DFT results

When YCuMnGe2 (I-4m2) is calculated with HSE06 (remark: doubtful), the volume is 18.0 Å³/atom.
When In3GaAs4 (P-4m2) is calculated with HSE06, the calculated smallest direct gap is 0.468 eV. As measured, In0.75Ga0.25As (alloy, F-43m) has a band gap of 0.57 eV (12 K, band-to-band photoluminescence peak).
We ran r2SCAN on TiMoGe2Si2 (C2) and found that its density of states within about 0.2 eV of the Fermi level is 0.353 states/eV per atom, its Drude plasma energy (mean over directions) is 2.814 eV and its resistivity times mean free path, ρλ (mean over directions) is 24.43 10⁻¹⁶ Ω m².
We ran LDA on Co2Sn3Pb (Fmm2) and found that its density of states within about 0.2 eV of the Fermi level is 0.527 states/eV per atom.
When Pd2Ni3Sn2 (R-3m) is calculated with HISS+SOC, the volume is 14.3 Å³/atom.
We ran HSE06 on Sr2Ca2Bi2S (I4/mmm) (-4.5% uniaxial strain along [001]) and found that its calculated band gap is 0.96 eV.
When Pb2CaMoO6 (C2/m) (constrained to the Ba2CaMoO6 lattice) is calculated with r2SCAN, the lowest optical phonon at the zone centre (negative if imaginary) is -46.72 cm⁻¹.
We ran HSE06 on Ti2CN4 (P-3m1) and found that its calculated band gap is 1.84 eV.